Compound & Space group & System & Theory & Volume [Å³/atom] & experiment \\
\hline
trirutile zinc tantalate & - & uniaxial strain ∥ [001]: +3% & MACE-MPA-0 (machine-learned potential) & 12.0 & unstrained ZnTa2O6 (Pbcn): volume = 11.32 Å³/atom (diffraction) \\
Sr3Lu4O9 & R3 & - & DFT-r2SCAN & 15.3 & - \\
ordered AlP$_{0.8}$Sb$_{0.2}$ & I$\bar{4}$m2 & - & DFT-r2SCAN & 22.1 & - \\
PtTe & R$\bar{3}$m & (0001)-plane biaxial strain: +1.6% & HSE06+D3(BJ) & 21.5 & unstrained PtTe (R-3m): volume = 22.65 Å³/atom (diffraction) \\
Al$_2$B$_3$P$_5$ & Imm2 & - & DFT-PBEsol & 14.6 & - \\
ordered Sn$_{0.125}$Si$_{0.875}$ & R3 & (0001)-plane biaxial strain: +4.5% & optPBE-vdW & 21.4 & - \\
Cr$_2$Co & Fd$\bar{3}$m & - & optPBE-vdW & 11.6 & - \\
Y$_2$IrSi & Amm2 & uniaxial strain ∥ [001]: +1% & PET-OMat-S (machine-learned potential) & 22.1 & - \\